Calculated properties

crystal	space group	system	method	remark	result	measured
ordered W0.25Mo0.75O3	Pm	P_O defect (site 4 of 12), 8.33% P substitution	DFT (LDA)	doubtful: the moment doesn't fit the electron count, so bands are partly filled on this k-mesh	total magnetic moment per cell 0.837 Bohr magnetons; largest atomic spin magnetic moment 0.256 Bohr magnetons	-
LiBGeO4	I-4	(100) surface, 9.1 Å film	HSE06@PBE	-	calculated lowest direct band-gap energy E_dir 5.143 eV	-
In2GaAl2As5	Cm	neutral As interstitial, 30-atom cell	DFT (PBEsol)	-	displacement d_max of the most displaced host atom 1.309 Å	-
PbCl2-type YbH2(001) surface	-	film 9.8 angstroms in thickness	hybrid DFT (HSE06)	4f levels left out	EA 1.26 eV	-
Ag3Cd3Sn2	Pmm2	Ga substituting for Sn (12-fold site), 25% Ga	DFT (PBEsol)	-	density of electronic states g(E) within roughly 0.4 eV on either side of the Fermi level 0.326 states/eV per atom	-
ZrTiGe2Si2(100) surface	C2	film 6.6 angstroms in thickness	DFT (PBE)	-	density of electronic states g(E) within roughly 0.2 eV on either side of the Fermi level 0.565 states/eV per atom	-
Ta2C(001) surface	Pbcn	film 5.4 angstroms in thickness	SevenNet-l3i5 (machine-learned potential)	-	surface energy per unit area 2.71 J/m²	-
wurtzite CdS(11-20) surface	-	film 4.1 angstroms in thickness	PBE+D3	-	ionization potential 6.11 eV	CdS (P63mc): ionisation energy 7.21 eV
Na6S5O	P31m	-	r2SCAN+D3(BJ)-ATM	-	calculated max. energy gap near EF 1.304 eV; calculated HOMO-LUMO gap 1.304 eV	-
Al3P2As(010) surface	Imm2	film 5.9 angstroms in thickness	WC	-	ionization potential 5.35 eV	-
Hf5ZrN6	C2/m	V_Hf (q = 0) defect (site 2 of 3), 36 atoms/cell	DFT (PBEsol)	-	density of electronic states g(E) within roughly 0.4 eV on either side of the Fermi level 0.269 states/eV per atom	-
NaLiTaNbO6	R3	-	MACE-MPA-0 (machine-learned potential)	-	K0 98 GPa	-
Zr2GeSiO8	I-4	V_Zr (q = 0) defect (site 1 of 2), 24-atom simulation cell, with respect to the elemental phases	DFT (PBEsol)	doubtful: it includes the strain energy of another functional's geometry	defect formation enthalpy ΔHf 17.10 eV	-
Zr8S12TeSe3	-	sheet	DFT (PBE)	-	ionization potential 5.71 eV	-
ordered Ge0.75Si0.25	P3m1	Al_Ge defect (site 2 of 6), 1-in-24 replacement	DFT (PBE)	-	substitution energy 0.36 eV	-
Al3B3N3Sb2P	P-62m	-	DFT (LDA)	doubtful: it includes the strain energy of another functional's geometry	mixing enthalpy with respect to P-6m2 AlBNP and P-6m2 AlBNSb -44.90 meV per atom	-
B2NAs	P3m1	-	DFT (PBE)	-	atomic volume 9.9 Å^3/atom	-
Cd5MgS5Se	P31m	-	HSE06@PBE	-	calculated VBM–CBM gap 2.23 eV	-
CuSn4(110) surface	Ccce	film 8.3 angstroms in thickness	r2SCAN+SOC	doubtful	density of electronic states g(E) within roughly 0.2 eV on either side of the Fermi level 0.368 states/eV per atom	-
Be4TeSe3	P-43m	-	DFT (PBEsol)	-	average electronic part of the relative permittivity 6.556; directionally averaged long-wavelength refractive index 2.560; extraordinary minus ordinary refractive index 0.000	-
BiPO4	Cmcm	-	DFT (PBEsol)	-	lattice parameter a 6.995 Å; unit-cell parameter b 6.349 Å; cell parameter along the c axis 7.187 Å; ρ 6.325 g/cm3; mean nearest-neighbour distance 1.690 Å; minimum interatomic distance 1.543 Å	BiPO4 (P21/m): density 6.323 g/cm³
AgInTe2(11-20) surface	R3m	film 4.6 angstroms in thickness	DFT (PBEsol)	-	calculated lowest direct band-gap energy E_dir 1.591 eV	bulk AgInTe2 (I-42d): smallest direct gap 1.12 eV (300 K, absorption)
Au3Li	Pm-3m	-	PET-OMAD-S (machine-learned potential)	-	atomic volume 15.8 Å^3/atom	volume 15.68 Å³/atom (diffraction)
Na2LiGaAs2	Cmce	-	DFT (PBE)	-	lattice parameter a 12.19 Å; unit-cell parameter b 14.19 Å; cell parameter along the c axis 5.915 Å	a = 12.051, b = 14.034, c = 5.908 Å (diffraction, on the paper's own axes)